Calculated properties

BiPd3Sb2 in Cmcm | r2SCAN | bare Drude plasma energy 5.80 eV | minimum principal-axis bare plasma energy ħω_p,min 5.62 eV | lowest plasmon energy 14.51 eV | plasmonic quality factor −ε_1/ε_2 at 633 nm 1.2 | solar absorptivity of the opaque material 26 % | luminous transmittance T_lum for a 10 nm thin film 30 %
Ba2Ag3GaAl4 in P-4m2 | r2SCAN | bare Drude plasma energy 4.28 eV | minimum principal-axis bare plasma energy ħω_p,min 2.89 eV | lowest plasmon energy 11.10 eV | plasmonic quality factor −ε_1/ε_2 at 633 nm 0.77 | solar absorptivity of the opaque material 36 % | luminous transmittance T_lum for a 10 nm thin film 34 %
Ca2Zn4Al3 in Cmce | r2SCAN | bare Drude plasma energy 4.26 eV | minimum principal-axis bare plasma energy ħω_p,min 3.40 eV | lowest plasmon energy 12.80 eV | plasmonic quality factor −ε_1/ε_2 at 633 nm 0.71 | solar absorptivity of the opaque material 27 % | luminous transmittance T_lum for a 10 nm thin film 22 %
Sn3AlPt12 in P4/mmm | r2SCAN | bare Drude plasma energy 2.08 eV | minimum principal-axis bare plasma energy ħω_p,min 1.33 eV | lowest plasmon energy 22.53 eV | solar absorptivity of the opaque material 41 % | luminous transmittance T_lum for a 10 nm thin film 10 % | spectral width of the hyperbolic regime 0.00 eV
BiCdSb in P1 | r2SCAN+rVV10 | bare Drude plasma energy 5.47 eV | minimum principal-axis bare plasma energy ħω_p,min 4.91 eV | lowest plasmon energy 12.52 eV | plasmonic quality factor −ε_1/ε_2 at 633 nm 0.78 | solar absorptivity of the opaque material 25 % | luminous transmittance T_lum for a 10 nm thin film 15 %
Pa2NpO6 in P-3m1 | r2SCAN+U | bare Drude plasma energy 1.24 eV | lowest plasmon energy 12.55 eV | solar absorptivity of the opaque material 83 % | luminous transmittance T_lum for a 10 nm thin film 86 % | average interband ε₂ between 800 and 2500 nm 4.2
Ru4Ta3Ti in Pmmm | r2SCAN | bare Drude plasma energy 4.82 eV | minimum principal-axis bare plasma energy ħω_p,min 3.94 eV | lowest plasmon energy 15.97 eV | solar absorptivity of the opaque material 42 % | luminous transmittance T_lum for a 10 nm thin film 18 % | spectral width of the hyperbolic regime 0.00 eV
LaMgB in Cmcm | r2SCAN | bare Drude plasma energy 4.55 eV | minimum principal-axis bare plasma energy ħω_p,min 3.09 eV | lowest plasmon energy 8.72 eV | plasmonic quality factor −ε_1/ε_2 at 633 nm 0.56 | solar absorptivity of the opaque material 36 % | luminous transmittance T_lum for a 10 nm thin film 31 %
AlZn2Ir2NiHf3 in Amm2 | r2SCAN | bare Drude plasma energy 3.09 eV | minimum principal-axis bare plasma energy ħω_p,min 2.48 eV | lowest plasmon energy 17.97 eV | solar absorptivity of the opaque material 43 % | luminous transmittance T_lum for a 10 nm thin film 23 % | spectral width of the hyperbolic regime 0.00 eV
yttrium hexaboride (YB6) in Pm-3m | r2SCAN | bare Drude plasma energy 5.88 eV | lowest plasmon energy 1.90 eV | above-plasmon transparency window width 0.21 eV | solar absorptivity of the opaque material 42 % | luminous transmittance T_lum for a 10 nm thin film 79 % | average interband ε₂ between 800 and 2500 nm 1.2 [experiment: plasma energy = 5.2 eV (by optical spectroscopy, on a single crystal)]
GaCuPd2 in I4/mmm | r2SCAN | bare Drude plasma energy 7.14 eV | minimum principal-axis bare plasma energy ħω_p,min 6.20 eV | plasmonic quality factor −ε_1/ε_2 at 633 nm 0.39 | solar absorptivity of the opaque material 34 % | luminous transmittance T_lum for a 10 nm thin film 32 % | spectral width of the hyperbolic regime 0.00 eV
Al5Zn2La in Immm | r2SCAN | bare Drude plasma energy 5.55 eV | minimum principal-axis bare plasma energy ħω_p,min 5.28 eV | lowest plasmon energy 13.60 eV | plasmonic quality factor −ε_1/ε_2 at 633 nm 0.26 | solar absorptivity of the opaque material 29 % | luminous transmittance T_lum for a 10 nm thin film 13 %
Ru3NiP8 in P2/m | r2SCAN | bare Drude plasma energy 2.50 eV | minimum principal-axis bare plasma energy ħω_p,min 1.45 eV | solar absorptivity of the opaque material 58 % | luminous transmittance T_lum for a 10 nm thin film 28 % | spectral width of the hyperbolic regime 0.00 eV | average interband ε₂ between 800 and 2500 nm 8.0
Sc6As2Se3S in C2/m | r2SCAN | bare Drude plasma energy 3.41 eV | minimum principal-axis bare plasma energy ħω_p,min 2.83 eV | lowest plasmon energy 18.22 eV | solar absorptivity of the opaque material 54 % | luminous transmittance T_lum for a 10 nm thin film 63 % | spectral width of the hyperbolic regime 0.00 eV
Sn4Ag4Dy3 in Immm | r2SCAN | bare Drude plasma energy 3.02 eV | minimum principal-axis bare plasma energy ħω_p,min 2.18 eV | lowest plasmon energy 12.76 eV | solar absorptivity of the opaque material 49 % | luminous transmittance T_lum for a 10 nm thin film 24 % | spectral width of the hyperbolic regime 0.00 eV
RhIrZnSi in F-43m | r2SCAN | bare Drude plasma energy 5.13 eV | lowest plasmon energy 20.26 eV | solar absorptivity of the opaque material 47 % | luminous transmittance T_lum for a 10 nm thin film 28 % | average interband ε₂ between 800 and 2500 nm 21